Calculated properties

* tetragonal silver indium selenide, Sn(In), 1 out of 8: PBE lattice parameter along the a axis 6.213 Å, c-axis length 12.01 Å, ⟨d⟩ from the doped site to its 4 NNs 2.711 Å, relative change in volume per atom 0.740 %
* Ni3ZnO4 (space group R-3m), Li(Ni), 1 out of 12: PBEsol lattice parameter along the a axis 5.871 Å, c-axis length 7.172 Å, ⟨d⟩ from the doped site to its 6 NNs 2.151 Å, relative change in volume per atom -0.594 %
* Sc7Cl10 (space group C2/m): PBEsol lattice parameter along the a axis 18.79 Å, b-axis lattice constant 3.498 Å, c-axis length 12.20 Å; vs measured: a = 18.62, b = 3.537, c = 12.25 Å (single crystal, single-crystal X-ray diffraction, on the paper's own axes)
* AgTlSe (space group Pnma), As substituting for Se, 1 in 8: PBE lattice parameter along the a axis 8.537 Å, b-axis lattice constant 4.648 Å, c-axis length 7.657 Å, ⟨d⟩ from the doped site to its 3 NNs 2.635 Å, relative change in volume per atom -0.301 %
* tetragonal perovskite lead titanate: PBE lattice parameter along the a axis 3.840 Å, c-axis length 4.767 Å; vs measured: a = 3.904, c = 4.152 Å (tetragonal perovskite, 300 K)
* WTaS4, vanadium-on-Ta substitution in a sheet, 1 out of 6: PBEsol lattice parameter along the a axis 3.217 Å, b-axis lattice constant 5.588 Å, thickness t measured between outermost atomic centres 3.127 Å, ⟨d⟩ from the doped site to its 6 NNs 2.353 Å, relative change in area per atom -0.875 %
* CaMgH4 (space group P21/m): PBE lattice parameter along the a axis 5.865 Å, b-axis lattice constant 3.650 Å, c-axis length 6.105 Å, theoretical density 1.767 g/cc, nearest-neighbor distance averaged over all atoms 2.016 Å, conventional-cell β 100.2 °
* Mn2SSe (space group R-3m): PBEsol lattice parameter along the a axis 3.661 Å, c-axis length 17.71 Å
* chalcopyrite copper aluminum disulfide: PBE lattice parameter along the a axis 5.338 Å, c-axis length 10.55 Å; vs measured: a = 5.323, c = 10.44 Å (chalcopyrite, 298 K)
* NiMnCoFe (space group P4mm): PBE lattice parameter along the a axis 2.886 Å, c-axis length 5.701 Å, theoretical density 7.984 g/cc, nearest-neighbor distance averaged over all atoms 2.473 Å, average distance from Fe to its 8 nearest neighbors 2.467 Å
* ErLaO3 (space group P3m1): PBE lattice parameter along the a axis 3.813 Å, c-axis length 6.007 Å, theoretical density 7.776 g/cc, nearest-neighbor distance averaged over all atoms 2.324 Å, closest atom–atom distance 2.211 Å
* matlockite-type SrFBr: r2SCAN lattice parameter along the a axis 4.225 Å, c-axis length 7.387 Å, theoretical density 4.698 g/cc, nearest-neighbor distance averaged over all atoms 2.752 Å, closest atom–atom distance 2.514 Å; vs measured: a = 4.218, c = 7.337 Å (PbFCl type)
* Cu3InO2 (space group R-3m): PBEsol lattice parameter along the a axis 5.703 Å, c-axis length 9.742 Å, theoretical density 6.127 g/cc, nearest-neighbor distance averaged over all atoms 1.936 Å, closest atom–atom distance 1.836 Å
* In2CS (space group R3m), Ti(In) (4-fold site), 1 out of 14: PBE lattice parameter along the a axis 3.837 Å, c-axis length 19.91 Å, mean shortest interatomic distance from the doping site 1.943 Å, relative change in volume per atom -1.161 %
* Ge3C (space group P3m1): PBE lattice parameter along the a axis 3.642 Å, c-axis length 6.184 Å, theoretical density 5.376 g/cc, nearest-neighbor distance averaged over all atoms 2.151 Å, closest atom–atom distance 2.027 Å
* ZnHgCdTe3 (space group P3m1), In(Cd), 1 out of 4: r2SCAN lattice parameter along the a axis 4.551 Å, c-axis length 11.21 Å, ⟨d⟩ from the doped site to its 4 NNs 2.875 Å, relative change in volume per atom 1.399 %
* Zr2PbBaO6 (space group Pmm2), F(O) (4-fold site), 16.7% F-doped: PBE lattice parameter along the a axis 4.188 Å, b-axis lattice constant 8.424 Å, c-axis length 4.335 Å, ⟨d⟩ from the doped site to its 2 NNs 2.196 Å, relative change in volume per atom 0.871 %
* AlGa2P3 (space group P3m1), Zn(Ga) (site 1 of 2), 1 out of 8: PBEsol lattice parameter along the a axis 3.847 Å, c-axis length 9.429 Å, ⟨d⟩ from the doped site to its 4 NNs 2.339 Å, relative change in volume per atom -0.346 %
* W2CO (space group P3m1): PBEsol lattice parameter along the a axis 2.937 Å, c-axis length 6.420 Å, theoretical density 13.70 g/cc, nearest-neighbor distance averaged over all atoms 2.010 Å, closest atom–atom distance 1.960 Å
* WNbCN (space group P3m1), Hf(W), 1 out of 9: PBE lattice parameter along the a axis 2.982 Å, c-axis length 5.550 Å, ⟨d⟩ from the doped site to its 6 NNs 2.249 Å, relative change in volume per atom 0.857 %
* Al2BP3 (space group P3m1): r2SCAN lattice parameter along the a axis 3.653 Å, c-axis length 9.123 Å
* AlGaIn4N6 (space group P3m1), S(N) (site 4 of 6), 1 out of 18: PBEsol lattice parameter along the a axis 3.428 Å, c-axis length 16.96 Å, ⟨d⟩ from the doped site to its 4 NNs 2.418 Å, relative change in volume per atom 3.195 %
* TiHfSe4 (space group P-3m1), Cl(Se) (next to 3 Hf), 25% Cl-doped: r2SCAN+D3(BJ) lattice parameter along the a axis 3.563 Å, c-axis length 12.24 Å, ⟨d⟩ from the doped site to its 3 NNs 2.614 Å, relative change in volume per atom -4.572 %
* zinc orthovanadate (Zn3V2O8) (space group Cmce), Al(Zn) (site 1 of 2), 1 out of 6: PBE lattice parameter along the a axis 6.110 Å, b-axis lattice constant 11.56 Å, c-axis length 8.341 Å, ⟨d⟩ from the doped site to its 6 NNs 1.951 Å, relative change in volume per atom -2.289 %